According to QSGW with the vertex, LiGaSe2 (Pna21) (on the r2SCAN structure) has a computed band-gap energy of 3.97 eV. In experiments on it, the band gap is 3.3 eV (powder, diffuse reflectance). At the PBE+D3 level, CsCl-type ammonium chloride (P-43m, No. 215) shows a computed band-gap energy of 5.18 eV.